DFT results

crystal; symmetry; case; functional; remark; result; measured
cubic GaW4S8; F-43m, #216; -; PBE; -; "cell parameter a 9.810 Å; ρ 7.468 g/cc; mean NN distance 2.351 Å; shortest S–neighbor distance in the first coordination shell 2.328 Å; longest S bond length in the first coordination shell 2.601 Å"; -
WCrSi4; Cmmm; -; LDA; -; "cell parameter a 4.429 Å; unit-cell parameter b 7.641 Å; c-axis length 4.419 Å; ρ 7.732 g/cc; mean NN distance 2.520 Å; shortest Si–neighbor distance in the first coordination shell 2.478 Å"; -
ZnO (zinc(II) oxide); -; [0001] axis strained uniaxially by -0.5%; PBE; -; "cell parameter a 3.292 Å; c-axis length 5.279 Å; ρ 5.454 g/cc; mean NN distance 2.002 Å; shortest Zn–neighbor distance in the first coordination shell 2.002 Å; longest Zn bond length in the first coordination shell 2.010 Å"; unstrained ZnO (P63mc): a = 3.25, c = 5.2 Å, density = 5.606 g/cm³ (bulk)
TaSiC2; P3m1; -0.5% biaxial strain in the (0001) plane; PBEsol; -; "cell parameter a 3.185 Å; c-axis length 10.97 Å; ρ 8.030 g/cc; mean NN distance 1.961 Å; shortest C–neighbor distance in the first coordination shell 1.914 Å; longest C bond length in the first coordination shell 2.160 Å"; -
rhombohedral VNb3TaN5; R3m, #160; P = 4 GPa; r2SCAN; -; "cell parameter a 3.070 Å; c-axis length 37.54 Å; ρ 9.439 g/cc; mean NN distance 2.149 Å; shortest N–neighbor distance in the first coordination shell 2.063 Å; longest N bond length in the first coordination shell 2.226 Å"; -
Cr2O3; R-3c; -; PBEsol; -; "cell parameter a 4.842 Å; c-axis length 13.73 Å; ρ 5.432 g/cc; mean NN distance 1.938 Å; shortest O–neighbor distance in the first coordination shell 1.938 Å; longest O bond length in the first coordination shell 1.997 Å"; a = 4.961, c = 13.599 Å, density = 5.2 g/cm³ (hexagonal)
orthorhombic VCsF5; Pmc21, #26; -; PBE+U; -; "cell parameter a 5.823 Å; unit-cell parameter b 8.233 Å; c-axis length 11.04 Å"; -
tetragonal VF2Cl; P4/mmm, #123; +1.5% (110) biaxial strain; PBE; -; "cell parameter a 3.893 Å; c-axis length 4.848 Å; ρ 2.812 g/cc; mean NN distance 2.066 Å; shortest Cl–neighbor distance in the first coordination shell 2.424 Å; longest Cl bond length in the first coordination shell 2.424 Å"; -
klockmannite copper monoselenide; P63/mmc, #194; -; PBEsol; -; "cell parameter a 3.961 Å; c-axis length 17.18 Å; ρ 6.085 g/cc; mean NN distance 2.348 Å; shortest Cu–neighbor distance in the first coordination shell 2.287 Å; longest Cu bond length in the first coordination shell 2.435 Å"; a = 3.939, c = 17.25 Å (α, klockmannite, sub-cell, X-ray diffraction), density = 5.99 g/cm³ (klockmannite (α))
trigonal VZrHfN3; P3m1, #156; -; r2SCAN; doubtful; "cell parameter a 3.155 Å; c-axis length 7.512 Å; ρ 9.297 g/cc; mean NN distance 2.180 Å; shortest Zr–neighbor distance in the first coordination shell 2.228 Å; longest Zr bond length in the first coordination shell 2.309 Å"; -
monoclinic Tl7Cr5O12; C2/m, #12; -; PBE+U; -; "cell parameter a 5.480 Å; unit-cell parameter b 9.318 Å; c-axis length 15.34 Å; interaxial angle β in the conventional cell 96.90 °"; -
InP (indium(III) phosphide); -; -; PBE; -; "cell parameter a 5.954 Å; ρ 4.587 g/cc; mean NN distance 2.578 Å; shortest P–neighbor distance in the first coordination shell 2.578 Å; longest P bond length in the first coordination shell 2.578 Å"; a = 5.87 Å (cubic, single crystal), density = 4.8 g/cm³ (given as specific gravity)
rhombohedral SiGe; R3m, #160; -; PBEsol; -; "cell parameter a 3.922 Å; c-axis length 47.97 Å; ρ 3.925 g/cc; mean NN distance 2.384 Å"; -
HfTiZr2S8; C222; -1.5% biaxial strain in the (100) plane; PBE; -; "cell parameter a 7.181 Å; unit-cell parameter b 10.94 Å; c-axis length 6.987 Å; ρ 4.025 g/cc; mean NN distance 2.472 Å; shortest Hf–neighbor distance in the first coordination shell 2.509 Å"; -
TiO2(B); C2/m; -1% biaxial strain in the (001) plane; PBEsol; -; "cell parameter a 12.05 Å; unit-cell parameter b 3.696 Å; c-axis length 6.584 Å; ρ 3.777 g/cc; mean NN distance 1.844 Å; shortest Ti–neighbor distance in the first coordination shell 1.768 Å"; "TiO2 (C2/m): a = 12.179, b = 3.741, c = 6.525 Å (powder, diffraction, on the paper's own axes); unstrained TiO2 (TiO2(B), monoclinic, C2/m): density = 3.73 g/cm³"
cubic Pd20MnTi2C6; Fm-3m, #225; -; PBE; -; cell parameter a 11.53 Å; -
rhombohedral Co16TiLa2; R3m, #160; -; PBE; -; "cell parameter a 8.445 Å; c-axis length 12.25 Å"; -
NbPSe; Immm; -; PBEsol; -; "cell parameter a 3.429 Å; unit-cell parameter b 4.806 Å; c-axis length 12.40 Å; ρ 6.596 g/cc; mean NN distance 2.507 Å; shortest P–neighbor distance in the first coordination shell 2.265 Å"; a = 3.462, b = 4.821, c = 12.33 Å (diffraction, on the paper's own axes)
orthorhombic GaNi2La2As; Imm2, #44; +1% (001) biaxial strain; PBEsol; -; "cell parameter a 4.129 Å; unit-cell parameter b 4.163 Å; c-axis length 14.33 Å; ρ 7.279 g/cc; mean NN distance 2.624 Å; shortest Ga–neighbor distance in the first coordination shell 2.401 Å"; -
L12 PtFe3; Pm-3m, #221; -; PBEsol; -; "cell parameter a 3.672 Å; ρ 12.16 g/cc; mean NN distance 2.597 Å"; a = 3.73 Å (L1_2, ordered, below 850 C)
orthorhombic tungsten telluride; -; [010] axis strained uniaxially by -2%; r2SCAN+D3(BJ); -; "cell parameter a 3.522 Å; unit-cell parameter b 6.148 Å; c-axis length 14.31 Å; ρ 9.412 g/cc; mean NN distance 2.739 Å; shortest W–neighbor distance in the first coordination shell 2.711 Å"; "WTe2 (orthorhombic Td, Pmn21): a = 3.496, b = 6.282, c = 14.073 Å (earlier experimental lattice parameter, on the paper's own axes); unstrained WTe2 (Pmn21): density = 9.4 g/cm³"
tetragonal hafnium dioxide; -; P = 5 GPa; PBE; -; "cell parameter a 3.565 Å; c-axis length 5.159 Å; ρ 10.66 g/cc; mean NN distance 2.062 Å; shortest O–neighbor distance in the first coordination shell 2.062 Å; longest O bond length in the first coordination shell 2.062 Å"; HfO2 (tetragonal, P42/nmc) at ambient pressure: density = 10 g/cm³ (high-temperature form)
TiTaAl6; C2/m; +1% biaxial strain in the (001) plane; PBEsol; -; "cell parameter a 9.460 Å; unit-cell parameter b 3.855 Å; c-axis length 7.606 Å; ρ 5.133 g/cc; mean NN distance 2.701 Å; shortest Ti–neighbor distance in the first coordination shell 2.690 Å"; -
MnCo7; P4/mmm; +2% biaxial strain in the (001) plane; PBEsol; -; "cell parameter a 5.713 Å; c-axis length 2.660 Å; ρ 8.941 g/cc; mean NN distance 2.416 Å; shortest Co–neighbor distance in the first coordination shell 2.413 Å; longest Co bond length in the first coordination shell 2.424 Å"; -
SrNiOTe; Cmcm; -; PBEsol; -; "cell parameter a 4.447 Å; unit-cell parameter b 19.22 Å; c-axis length 3.862 Å; ρ 5.834 g/cc; mean NN distance 2.223 Å; shortest Sr–neighbor distance in the first coordination shell 2.573 Å"; -
SrAl2ZrO6; R32; -; PBE; -; "cell parameter a 5.314 Å; c-axis length 12.94 Å; ρ 5.176 g/cc; mean NN distance 1.977 Å"; -
rhombohedral C (carbon); R-3, #148; -; PBEsol; -; "cell parameter a 6.323 Å; c-axis length 3.848 Å; ρ 3.593 g/cc; mean NN distance 1.496 Å; shortest C–X distance (X any atom) 1.481 Å"; C (graphite, P63/mmc): density = 2300 kg/m³ (293 K)
Cu (copper); -; -; PBEsol; -; "cell parameter a 3.576 Å; ρ 9.229 g/cc; mean NN distance 2.529 Å"; a = 3.61 Å (cubic), density = 8960 kg/m³, or 8.96 g/cm³ (at STP)
rhombohedral InGaZnO4 (IGZO); R3m, #160; +2.4% (0001) biaxial strain; PBE; -; "cell parameter a 3.437 Å; c-axis length 25.51 Å; ρ 5.993 g/cc; mean NN distance 2.014 Å; shortest In–neighbor distance in the first coordination shell 2.235 Å; longest In bond length in the first coordination shell 2.245 Å"; InGaZnO4 (R-3m): density = 6.1 g/cm³ (single crystal, epitaxial film, X-ray reflectivity)
rhombohedral Ti2Hf2CN3; R3m, #160; +2% (0001) biaxial strain; PBE; -; "cell parameter a 3.206 Å; c-axis length 30.21 Å; ρ 9.386 g/cc; mean NN distance 2.220 Å; shortest C–neighbor distance in the first coordination shell 2.192 Å; longest C bond length in the first coordination shell 2.274 Å"; -
FeCo2NiB4; Pm; +2% biaxial strain in the (010) plane; LDA; -; "cell parameter a 3.947 Å; unit-cell parameter b 2.969 Å; c-axis length 5.158 Å; ρ 7.575 g/cc; mean NN distance 1.938 Å; shortest Co–neighbor distance in the first coordination shell 2.051 Å"; -
cubic AgK2SbBr6; Fm-3m, #225; -; r2SCAN; -; "cell parameter a 11.13 Å; ρ 3.795 g/cc; mean NN distance 3.011 Å; shortest Ag–neighbor distance in the first coordination shell 2.779 Å; longest Ag bond length in the first coordination shell 2.779 Å"; -